{"compound": "ordered GeS0.25Se0.75", "space_group": "R-3m, No. 166", "experiment": "GeS0.25Se0.75 (alloy, Pnma): band gap = 1.27 eV (nanostructure, diffuse reflectance)", "method": "MS-B86bl", "calculated electronic band gap [eV]": 0.0}
{"compound": "27R-silicon carbide", "system": "-2% uniaxial strain along [0001]", "experiment": "unstrained SiC (α, 6H, P63mc): static permittivity = 10.2", "method": "r2SCAN", "static εr": 10}
{"compound": "Pt4SiGe3", "space_group": "Pm", "method": "r2SCAN", "mass per unit volume [g/cm3]": 13.23, "⟨dNN⟩ [Å]": 2.461, "unit-cell edge length a [Å]": 5.752, "unit-cell edge length b [Å]": 3.671, "length of lattice vector c [Å]": 6.100, "∠(a, c) of the conventional cell [deg]": 90.19}
{"compound": "ScTiMn4", "space_group": "F-43m, No. 216", "system": "-1% biaxial strain in the (111) plane", "method": "PET-OMat-S (machine-learned potential)", "strain energy Es [meV per atom]": 1.454, "avg. in-plane stress (+ = tension) [GPa]": -1.883}
{"compound": "gallium monoxide", "space_group": "Immm, No. 71", "system": "at 2 GPa", "method": "r2SCAN", "distance from oxygen to the furthest atom in its first coordination sphere [Å]": 2.075, "change in cell volume [%]": -1.801}
{"compound": "Ti3Si", "space_group": "Pm-3n, No. 223", "method": "optB86b-vdW", "average volume per atom [Å³ per atom]": 15}
{"compound": "La2AgCd3", "space_group": "P-6m2, No. 187", "method": "SCAN+rVV10", "average volume per atom [Å³ per atom]": 25}
{"compound": "HfZr3C", "space_group": "Pm-3m, No. 221", "method": "HSE06", "DOS within ~0.2 eV of EF [states/eV per atom]": 0.846}
{"compound": "AuB", "space_group": "P-3m1, No. 164", "method": "PBEsol", "average volume per atom [Å³ per atom]": 12}
{"compound": "VNiSi", "space_group": "Imma, No. 74", "system": "on the lattice of NbNiSi", "method": "SCAN", "DOS within ~0.2 eV of EF [states/eV per atom]": 0.837}
{"compound": "ordered ScOCl0.5Br0.5", "space_group": "P4mm, No. 99", "method": "LDA", "remark": "doubtful: it includes the strain energy of another functional's geometry", "ΔEf [eV atom⁻¹]": -3.2}
{"compound": "lithium hafnate", "space_group": "C2/m, No. 12", "method": "r2SCAN+D3(BJ)-ATM", "maximum zone-centre vibrational frequency of the computational cell [cm⁻¹]": 667.0}